Simulation summary

formula & space group & system & theory & remark & result & experiment \\
\hline
LaAlO3 (LAO) & I4/mcm, no. 140 & - & SevenNet-l3i5+D3(BJ) (machine-learned potential) & - & ΔEf -3.43 eV/atom & LaAlO3 (perovskite, R-3c): formation enthalpy = -1801.6 kJ/mol (298 K) \\
Si4GeSn3 & Cm & - & DFT-PBE & - & mean density of states in a window of roughly ±0.2 eV centred on EF 0.030 states/eV per atom & - \\
HfZrNbS6 & P3m1 & - & DFT-r2SCAN & - & mean density of states in a window of roughly ±0.2 eV centred on EF 0.275 states/eV per atom & - \\
ZnO (zinc(II) oxide) & - & -2.4% (0001) biaxial strain & Tersoff (force field) & - & E_strain 9.716 meV/atom; avg. in-plane stress (+ = tension) -5.574 GPa & - \\
HfSnSe4 & Imma, no. 74 & - & DFT-PBEsol & - & ΔEf -0.78 eV/atom & - \\
SnGe & R-3m & +1.5% uniaxial strain along [11-20] & DFT-PBE & - & mean transverse normal strain -0.365 % & - \\
stannite-type CZTSe & - & +3% (001) biaxial strain & DFT-PBEsol & - & cell volume per atom 23.8 Å³ per atom & unstrained Cu2ZnSnSe4 (I-42m): volume = 22.93 Å³/atom (diffraction) \\
tetragonal PTO & P4mm, no. 99 & +2.4% (100) biaxial strain & DFT-PBE & - & cell volume per atom 14.4 Å³ per atom & unstrained PbTiO3 (P4mm): volume = 12.63 Å³/atom (diffraction) \\
Lu4NiAl12 & Im-3m, no. 229 & - & DFT-PBE & - & ΔEf -0.44 eV/atom & - \\
NaBr2F & P4/mmm, no. 123 & at 1 GPa & PBEsol0 & - & calculated Eg 2.09 eV & - \\
ordered InSe0.75S0.25 & P3m1, no. 156 & - & PET-OMat-S+D3(BJ) (machine-learned potential) & - & C44 9.52 GPa & - \\
GeBiSbTe4 & R3m, no. 160 & - & rVV10 & doubtful & mean density of states in a window of roughly ±0.2 eV centred on EF 0.144 states/eV per atom & - \\